DFT results

Calculations on a (110)-oriented slab of Ca₂Pd₃ (thickness of about 9 Å, with substitution of the outermost Ca by La) with PBEsol yield a ⟨d_NN⟩ of 2.690 Å, a geometric thickness (center to center of the outermost atoms) of 7.839 Å and a d_NN between a substituted site and the rest of the film of 2.665 Å. Calculations on the orthorhombic STe₂Zn₃(100) surface (Imm2) (12.4 Å thick layer) with PBEsol yield an ionisation energy of 5.42 eV. With PBEsol, we obtain for the tetragonal Al₃Ru(001) surface (P4₂/mnm) (9.8 Å thick layer) a surface energy σ of 2.16 J/m². With PET-OMat-S (machine-learned potential), we obtain for a neutral native zirconium interstitial (Zrᵢ) in trigonal LiMn₂Se₆Zr (P-3m1) (30-atom simulation cell, with respect to the elemental phases) (remark: doubtful: it includes the strain energy of another functional's geometry) a formation energy of -2.16 eV. Calculations on tetragonal NbNiSi₂ (P4/nmm) with PBEsol yield a transverse sound velocity v_t of the polycrystalline aggregate of 4.256 km s⁻¹ and a Debye temperature derived from elastic moduli of 589.8 K. With HISS, we obtain for an atomically thin sheet of monoclinic Mo₃S₂Se₃Te (Cm) (layer count 2) a calculated E_gap of 1.07 eV. Calculations on Sr3Zn3Ga (P-1) with r2SCAN yield a lattice parameter a of 4.663 Å, a cell parameter along the b axis of 6.088 Å and a c of 15.04 Å. With EV93, we obtain for a manganese dopant on a copper site (MnCu) (6-fold site) in cubic Cu₅Gd (on 1 of 20 sublattice sites) an electronic DOS in a window of about ±0.4 eV centered on the Fermi energy of 0.477 states/eV per atom, a spin polarisation near the Fermi level of -7.97 %, a net spin magnetisation per cell of 31.99 μ_B and a largest local spin magnetic moment μ_spin of 6.799 μ_B. Calculations on a calcium dopant on an indium site (CaIn) in thortveitite-type Ge₂In₂O₇ (on 1 of 6 sublattice sites) with GW (G0W0@HSE06) (remark: doubtful) yield a calculated largest eigenvalue gap in the neighborhood of the Fermi level of 2.676 eV. In the lab, undoped Ge2In2O7 (C2/m) shows a band gap of 4.43 eV. Calculations on a chlorine dopant on a fluorine site (ClF) in hexagonal FLaS (P-6m2) (on 1 of 18 sublattice sites) with r2SCAN yield a lattice parameter a of 4.170 Å, a c of 4.032 Å, an avg. dopant–NN distance (3 neighbors) of 2.662 Å and a change in average atomic volume of 1.629 %. With r2SCAN, we obtain for a neutral vacancy on the aluminum sublattice (VAl) in trigonal Al₃Ge₂Mg₃Zn (P31m) (27 atoms/cell) an electronic DOS in a window of about ±0.4 eV centered on the Fermi energy of 0.248 states/eV per atom. With r2SCAN+rVV10+SOC, we obtain for a bismuth dopant on a tellurium site (BiTe) (site 3 of 3) in trigonal Ga₂In₄Se₃Te₃ (P3m1) (on 1 of 9 sublattice sites) (remark: doubtful: it includes the strain energy of another functional's geometry) a substitution energy of 1.38 eV. With SOGGA, we obtain for the tetragonal LaNRh₂Si₂(100) surface (I4/mmm) (6.0 Å thick layer) an electronic DOS in a window of about ±0.2 eV centered on the Fermi energy of 0.604 states/eV per atom. Calculations on rhombohedral CdHg₃S₃Se (R3m) with PBEsol yield a cell volume per atom of 26.2 Å^3/atom. With LDA, we obtain for the (100) surface of Cu2Ru3O8 (C2/m) (9.4 Å film) an electronic DOS in a window of about ±0.2 eV centered on the Fermi energy of 0.699 states/eV per atom, a spin polarisation near the Fermi level of -23.69 % and a largest local spin magnetic moment μ_spin of 0.747 μ_B. Calculations on the monoclinic Ba₂SnZn(010) surface (P2₁/m) (12.0 Å thick layer) with r2SCAN+SOC (remark: doubtful: it includes the strain energy of another functional's geometry) yield a surface energy σ of 0.57 J/m². Calculations on a silver dopant on a platinum site (AgPt) in tetragonal CoNi₉Pt₂ (P4/mmm) (on 1 of 8 sublattice sites) with PBEsol yield a substitution energy of 1.02 eV. Calculations on the rhombohedral AsPSc₂(11-20) surface (R-3m) (5.6 Å thick layer) with r2SCAN+D3(BJ)+SOC yield an electronic DOS in a window of about ±0.2 eV centered on the Fermi energy of 0.357 states/eV per atom. With r2SCAN, we obtain for monoclinic Al₂GaIn₃P₆ (Cm) (remark: doubtful) a m_e* of 0.35 m₀. With WC, we obtain for a (001)-oriented slab of In₂ScZn (~7 Å thick ({0001} of the parent hexagonal lattice), outermost In replaced by Ga) an E_vac − E_F of 3.80 eV. Calculations on orthorhombic Ca₂MgNi₂ (Immm) with PET-OMat-S (machine-learned potential) yield a K_0 of 50 GPa. With PBEsol, we obtain for HfTiZr6Pd4 (I4mm) a longitudinal sound velocity v_l (polycrystalline) of 4.878 km s⁻¹, a transverse sound velocity v_t of the polycrystalline aggregate of 2.452 km s⁻¹ and a Debye temperature derived from elastic moduli of 307.5 K. Calculations on a (100) film of La3Ir (about 11 Å thick) with PBEsol yield a lattice parameter a of 6.496 Å, a cell parameter along the b axis of 9.979 Å, a ⟨d_NN⟩ of 2.793 Å and a geometric thickness (center to center of the outermost atoms) of 10.04 Å. Calculations on Ba2WO5 (Pnma) with BLYP yield a calculated largest eigenvalue gap in the neighborhood of the Fermi level of 2.641 eV and a calculated HOMO-LUMO gap of 2.641 eV. In experiments on it, the band gap is 3.9 eV (powder, UV-vis diffuse reflectance).